Simulation summary

Mg7Li [P-6m2] was studied in vdW-DF2, where its E_form equals 0.0 eV per atom.

Within r2SCAN, Sn2Co4Fe3 [P-3m1] (remark: doubtful: it includes the strain energy of another functional's geometry) is found to have an E_form of 0.0 eV per atom.

Hg2Pb3S4Te [Imm2] was studied in PET-OMat-S (machine-learned potential), where its E_form equals -0.2 eV per atom.

Sn2La4O [I4/mmm] was studied in HSE06 (remark: doubtful: it includes the strain energy of another functional's geometry), where its E_form equals -1.5 eV per atom.

Cu7Ru3 [Cm] was studied in r2SCAN (remark: doubtful: it includes the strain energy of another functional's geometry), where its E_form equals 0.2 eV per atom.

Within rMS-RPBEl, SnCdCu2S2Se2 [Pc] (remark: doubtful: it includes the strain energy of another functional's geometry) is found to have an E_form of -0.3 eV per atom.

Within WC, Cu7Si2 [P-3m1] (remark: doubtful: it includes the strain energy of another functional's geometry) is found to have an E_form of 0.0 eV per atom.

Measurements on NbO (defect NaCl type, Pm-3m) find a formation enthalpy of -2.1 eV/atom. niobium(II) oxide [I-4m2] was studied in RPA@r2SCAN, where its E_form equals -1.5 eV per atom.

Within PET-OMAD-S+D3(BJ) (machine-learned potential), SnZr4S10 [C2/m] is found to have an E_form of -1.5 eV per atom.

Within PBEsol, SrB2PtO6 [R-3] is found to have an E_form of -2.1 eV per atom.

Sn2MgPbTe4 [Cmmm] was studied in r2SCAN+rVV10 (remark: doubtful: it includes the strain energy of another functional's geometry), where its E_form equals -0.5 eV per atom.

AlCr3Y2 [R-3m] was studied in r2SCAN (remark: doubtful: a missing or small moment may come from starting with too little spin, or none), where its E_form equals 0.4 eV per atom.

Ag2SrS2 [I4/mmm] was studied in PBEsol+D3, where its E_form equals -0.9 eV per atom.

When USb2 (P4/nmm) is measured, the formation enthalpy is -176 kJ/mol (at 298 K, from a table of recommended values). uranium diantimonide [P4/nmm] was studied in PET-OMat-S (machine-learned potential), where its E_form equals -0.3 eV per atom.

Within TM, SnMn2V [P4/mmm] (remark: doubtful) is found to have an E_form of -0.1 eV per atom.

Within SevenNet-0 (machine-learned potential), Al4CdSb4O [R3m] is found to have an E_form of -0.4 eV per atom.

Within SCAN, Rb2TeCl4Br2 [I4/mmm] is found to have an E_form of -1.4 eV per atom.

Within r2SCAN, SnCuLa3Se7 [P63] is found to have an E_form of -1.7 eV per atom.

Re2Ta2S3Te5 [P3m1] was studied in PET-OMat-S (machine-learned potential) (remark: doubtful: it includes the strain energy of another functional's geometry), where its E_form equals -0.2 eV per atom.

Hf2Pt2GaBi [P-4m2] was studied in PBEsol, where its E_form equals -0.8 eV per atom.

Al2CrZr3C2 [P3m1] was studied in AM05 (remark: doubtful: it includes the strain energy of another functional's geometry), where its E_form equals -0.5 eV per atom.

ordered BCl0.5Br2.5 [Pm] was studied in LDA (remark: doubtful: it includes the strain energy of another functional's geometry), where its E_form equals -0.8 eV per atom.

Within PBEsol, HgPb3Se4 [P4/mmm] is found to have an E_form of -0.4 eV per atom.

Within revTPSS, Rb2Au6SnGe [R3m] (remark: doubtful: it includes the strain energy of another functional's geometry) is found to have an E_form of -0.1 eV per atom.

C22H32O4 [P-1] was studied in HSE06+D3(BJ) (remark: doubtful: it includes the strain energy of another functional's geometry), where its E_form equals -0.2 eV per atom.

Ni2Mo2W [I4mm] was studied in PBEsol, where its E_form equals 0.0 eV per atom.

ordered Hg0.2Mg0.8O [I4/mmm] was studied in r2SCAN, where its E_form equals -2.3 eV per atom.

ordered Hg0.5Zn0.5Se [Ima2] was studied in MS0 (remark: doubtful: it includes the strain energy of another functional's geometry), where its E_form equals -0.4 eV per atom.

PtPdCe4N4 [Cmmm] was studied in PBEsol, where its E_form equals -1.4 eV per atom.

Nb5CN4 [R-3m] was studied in HSE06 (remark: doubtful: it includes the strain energy of another functional's geometry), where its E_form equals -1.0 eV per atom.

In the lab, V2N (P-31m) shows a formation enthalpy of -264.5 kJ/mol, or -0.9138 eV/atom (298 K). divanadium nitride [P42/mnm] was studied in HSE06 (remark: doubtful: it includes the strain energy of another functional's geometry), where its E_form equals -1.0 eV per atom.

NiPd2Ge4 [R-3m] was studied in HSE06 (remark: doubtful: it includes the strain energy of another functional's geometry), where its E_form equals -0.3 eV per atom.